Computed values

With MACE-MPA-0 (machine-learned potential), we obtain for VTi2S2Se4 [P3m1] (remark: doubtful: it includes the strain energy of another functional's geometry) an enthalpy of formation of -0.92 eV per atom.
With DFT-LDA, we obtain for Cd4GeSiO8 [P2/m] (under biaxial strain of +1.6% in the (010) plane) a conduction-band effective mass of 0.16 m₀.
Calculations on MnCo3Ga2 [P-3m1] (P = 6 GPa) with r2SCAN meta-GGA yield a D(E) averaged from about 0.4 eV below to about 0.4 eV above EF of 0.574 states/eV per atom, a spin polarization near EF of 22.84 % and a maximum spin magnetic moment on a single atom of 3.184 Bohr magnetons.
Calculations on Fe5Al6 [Immm] (under biaxial strain of -1% in the (010) plane) with r2SCAN meta-GGA yield a net spin moment of 0.68 μB/atom.
With GGA-PBEsol, we obtain for MgBeZn4S6 [Cm] a harmonic mean of the directional hole effective masses of 0.541 m₀.
With BEEF-vdW, we obtain for Ni12InSi3 [P4/mmm] a V/N of 11.5 Å³ per atom.
With HSE06 hybrid DFT, we obtain for PbGeSeO6 [P312] a calculated Eg (direct) of 3.770 eV and a harmonic mean of the directional hole effective masses of 0.564 m₀.
With r2SCAN meta-GGA, we obtain for NbWRu2Rh2 [Imm2] a density ρ of 12.58 g/cm³, a mean distance to the closest neighbouring atom of 2.643 angstrom, a length of lattice vector a of 4.979 angstrom, a cell length b of 5.048 angstrom, a lattice constant c of 7.194 angstrom and a ⟨dNN⟩ (Rh site, 6-fold coordination) of 2.525 angstrom.
Calculations on In5GaSe6 [Cm] (-1% biaxial strain in the (001) plane) with HSE06+D3 yield a calculated Eg (direct) of 1.485 eV, a strain energy of 1.660 meV/atom and an average in-plane stress (tensile positive) of -0.921 GPa.
Calculations on LaCoGeN [P4/nmm] with PET-OMat-S (machine-learned potential) yield a bulk elastic modulus of 128 GPa.
With r2SCAN meta-GGA, we obtain for Cr2InTaO6 [R3] a V/N of 11.5 Å³ per atom.
Calculations on MgCoNi3O8 [R-3m] (under biaxial strain of +3% in the (11-20) plane) with HISS yield a V/N of 10.4 Å³ per atom.
With HISS, we obtain for VMo3 [Fm-3m] (at 2.5 GPa) a calculated E_gap of 0.00 eV.
With HSE06 hybrid DFT, we obtain for Pb2SnS3 [Pmmn] (under biaxial strain of +0.5% in the (001) plane) a length of lattice vector a of 4.203 angstrom, a cell length b of 12.60 angstrom, a lattice constant c of 6.119 angstrom, a density ρ of 6.452 g/cm³, a mean distance to the closest neighbouring atom of 2.709 angstrom and a minimum first-shell distance around Pb of 2.775 angstrom.
Calculations on CaSn4Se5 [R-3m] with GGA-PBEsol yield a V/N of 26.4 Å³ per atom.
Calculations on BeAs2 [C2/c] (-1.6% biaxial strain in the (001) plane) with TPSSh yield a calculated E_gap of 0.85 eV.
Calculations on Pt3SnSb2 [Cmcm] with r2SCAN meta-GGA yield an enthalpy of formation of -0.49 eV per atom.
With HSE06 hybrid DFT, we obtain for cubic antiperovskite Ca3GeO (P = 2 GPa) a length of lattice vector a of 4.676 angstrom, a density ρ of 3.392 g/cm³, a mean distance to the closest neighbouring atom of 2.532 angstrom, a minimum first-shell distance around O of 2.338 angstrom, a distance from O to its farthest first-shell neighbor of 2.338 angstrom and a relative volume variation of -2.956 %. Experiment gives Ca3GeO (Pm-3m) at ambient pressure a = 4.728 Å (diffraction).
With optPBE-vdW, we obtain for orthorhombic PVO4 [Cmcm] (magnetic configuration: parallel) (remark: doubtful: the cell isn't fully relaxed) a net spin moment of 0.33 μB/atom.
Calculations on C3H5AuClN [P21/m] (P = 2 GPa) with DFT-LDA yield a calculated E_gap of 3.24 eV.
Calculations on BaSr2O3 [C2/m] with r2SCAN meta-GGA yield an enthalpy of formation of -2.88 eV per atom.
Calculations on MgLa2CoCd [P4/mmm] with SCAN yield a D(E) averaged from about 0.2 eV below to about 0.2 eV above EF of 0.816 states/eV per atom.
With HSE06 hybrid DFT, we obtain for Ba4MnCuSi6 [Fmm2] (remark: not the ground state) an enthalpy of formation of -0.41 eV per atom.
With HSE06 hybrid DFT, we obtain for Nb2WReS8 [Pmm2] (Pmm2-ordered, unlike-pair fraction 57%) a calculated E_gap of 0.00 eV.
With SOGGA, we obtain for PdPt2AgO6 [Cmmm] a V/N of 11.4 Å³ per atom.
With RPA@r²SCAN, we obtain for Ba2IrO6 [Fm-3m] an enthalpy of formation of -1.66 eV per atom.
Calculations on SiSb4Te7 [P-3m1] with PBEsol0 (remark: doubtful) yield a calculated Eg (direct) of 1.034 eV.
With mBJ, we obtain for hexagonal diamond Si [P63/mmc] a median of the optical transition energies of 4.497 eV.
Calculations on BiTiF6 [R-3] ([0001] axis strained uniaxially by +1.5%) with r2SCAN meta-GGA yield a V/N of 15.4 Å³ per atom.
With r²SCAN+rVV10, we obtain for VHf2SeS5 [Cm] (at 1 GPa) a net spin moment of 0.11 μB/atom.
Calculations on C16H6S6 [C2/c] (P = 6 GPa) with r²SCAN+D3(BJ)-ATM yield a V/N of 10.3 Å³ per atom. In the lab, C16H6S6 (C2/c) at ambient pressure shows a volume of 12.73 Å³/atom (160 K, diffraction).
Calculations on NbN [Fm-3m] (at 1.5 GPa) with HSE06 hybrid DFT yield a calculated E_gap of 0.00 eV. When NbN (Fm-3m) at ambient pressure is measured, the band gap is 0 eV (a metal, no gap).